First-principles data

* tetragonal Cu$_2$InAlSe$_4$ (I$\bar{4}$), (110) surface plane, top layer CuInSe$_2$, then Se, from the bulk band edges: DFT-r2SCAN ionisation energy 5.2 eV
* Cu3TaTe3Se (R3m), (10-11) surface, ending in half a plane of Cu over 2 Te, from the bulk band edges: DFT-HSE06 ionisation energy 4.6 eV
* orthorhombic Sr$_3$CaCu$_4$O$_8$ (Pmmm), (001) surface plane, top layer SrO, then CuO and CaO, from the bulk band edges: DFT-r2SCAN ionisation energy 2.6 eV
* scheelite-type barium molybdate(VI), (110) surface plane, top layer O, then O, from the bulk band edges: DFT-HSE06 ionisation energy 8.2 eV
* monoclinic K$_2$NaTlO$_3$ (P2$_1$/c), (001) surface plane, top layer O, then 2 K, from the bulk band edges: DFT-r2SCAN ionisation energy 4.8 eV
* rhombohedral Ag$_3$VSe$_3$S (R3m), (02$\bar{2}$1) surface plane, top layer 3 Ag, then Se, from the bulk band edges: r²SCAN+rVV10 ionisation energy 5.9 eV
* In2F3 (C2/m), (110) surface, ending in F over In, from the bulk band edges: DFT-HSE06 ionisation energy 5.1 eV
* rhombohedral discandium trisulfide (R$\bar{3}$), (11$\bar{2}$6) surface plane, top layer 2 S, then ScS, from the bulk band edges: DFT-r2SCAN ionisation energy 5.9 eV
* triclinic C$_{28}$H$_{28}$Br$_2$Cd$_2$N$_4$O$_{10}$ (P$\bar{1}$), (011) surface plane, top layer H, then H and H, from the bulk band edges: DFT-HSE06 ionisation energy 6.2 eV
* monoclinic NbVO$_4$ (C2/m), (010) surface plane, top layer NbVO$_4$, then NbVO$_4$, from the bulk band edges: DFT-HSE06 ionisation energy 6.0 eV
* orthorhombic Sr$_4$Fe$_4$O$_{11}$ (Cmmm), (021) surface plane, top layer O, then Fe$_4$O$_5$, from the bulk band edges: r²SCAN+U ionisation energy 6.2 eV
* tetragonal Cu$_2$GaAlS$_4$ (I$\bar{4}$), (110) surface plane, top layer CuAlS$_2$, then CuGaS$_2$, from the bulk band edges: DFT-HSE06 ionisation energy 6.2 eV
* monoclinic iron(II) hydroxychloride (C2/m), (11$\bar{1}$) surface plane, top layer Cl, then OH, from the bulk band edges: r²SCAN+U ionisation energy 5.0 eV
* Gd(SO4)(OH) (P21/c), (001) surface, ending in O over H, 2 O and S, from the bulk band edges: DFT-HSE06 ionisation energy 9.2 eV
* orthorhombic BaAu$_2$P$_4$ (Fddd), (013) surface plane, top layer P, then P and BaAu$_2$, from the bulk band edges: DFT-r2SCAN ionisation energy 4.2 eV
* hexagonal Ba$_5$Bi$_3$ (P6$_3$/mcm), (10$\bar{1}$1) surface plane, top layer half a layer of Ba, then Bi, Ba, BaBi, Ba, Bi, 2 Ba and Bi, from the bulk band edges: r²SCAN+rVV10 ionisation energy 2.9 eV
* CaLaFe2O6 (Pmn21), (100) surface, ending in 2 O over 2 Fe, from the bulk band edges: DFT-HSE06 ionisation energy 6.1 eV
* trigonal Cd$_2$TeSe (P3m1), (10$\bar{1}$2) surface plane, top layer half a layer of Se, then Cd, from the bulk band edges: DFT-HSE06 ionisation energy 6.5 eV
* orthorhombic chromic arsenate (Imma), (100) surface plane, top layer O (out of 3 O), then CrAsO$_2$, from the bulk band edges: DFT-HSE06 ionisation energy 9.5 eV
* BaSc4Si5O17 (P21/m), (010) surface, ending in half a plane of O over ScO, from the bulk band edges: DFT-r2SCAN ionisation energy 7.9 eV
* orthorhombic LiBa$_2$Cu$_3$O$_6$ (Fmmm), (111) surface plane, top layer O, then LiCu$_2$O$_3$, from the bulk band edges: DFT-HSE06 ionisation energy 5.8 eV
* ZrCuSiAs-type LaMnAsO, (102) surface plane, top layer MnO, then As, from the bulk band edges: DFT-r2SCAN ionisation energy 3.8 eV
* orthorhombic Ag$_3$(NO$_3$)$_2$(N$_3$) (Cmc2$_1$), (010) surface plane, top layer 2 O, then Ag, from the bulk band edges: DFT-r2SCAN ionisation energy 6.0 eV
* hexagonal scandium(III) fluoride (P6/mmm), (21$\bar{3}$0) surface plane, top layer half a layer of ScF, then F, from the bulk band edges: DFT-HSE06 ionisation energy 11.7 eV
* orthorhombic Sm$_3$InS$_6$ (Pnnm), (110) surface plane, top layer InS$_2$ (out of In$_2$S$_2$), then S, from the bulk band edges: DFT-r2SCAN (remark: 4f levels left out) ionisation energy 6.3 eV
* half-Heusler HfPdSn (F$\bar{4}$3m), (111) surface plane, top layer Sn, then Pd, from the bulk band edges: DFT-HSE06 ionisation energy 4.3 eV
* InMoO4 (P-3m1), (01-12) surface, ending in 2 O over O, from the bulk band edges: DFT-HSE06 ionisation energy 7.3 eV
* orthorhombic distrontium silicide, (101) surface plane, top layer SrSi, then Sr, from the bulk band edges: DFT-r2SCAN ionisation energy 2.9 eV
* trigonal dysprosium sesquioxide (P$\bar{3}$m1), (0001) surface plane, top layer O, then Dy, from the bulk band edges: DFT-r2SCAN (remark: 4f levels left out) ionisation energy 6.5 eV
* orthorhombic CaNb$_2$O$_4$ (Pbcm), (010) surface plane, top layer Ca, then 4 O, from the bulk band edges: DFT-r2SCAN ionisation energy 2.0 eV
* SrGa2S4 (Cccm), (023) surface, ending in half a plane of Ga2S2 over S, from the bulk band edges: DFT-HSE06 ionisation energy 6.7 eV
* tetragonal perovskite strontium tin oxide, (001) surface plane, top layer SrO, then SnO$_2$, from the bulk band edges: DFT-r2SCAN ionisation energy 4.4 eV; vs lab value: SrSnO3 (Pnma): ionisation energy = 7.923 eV (film, 11 nm, in situ UPS)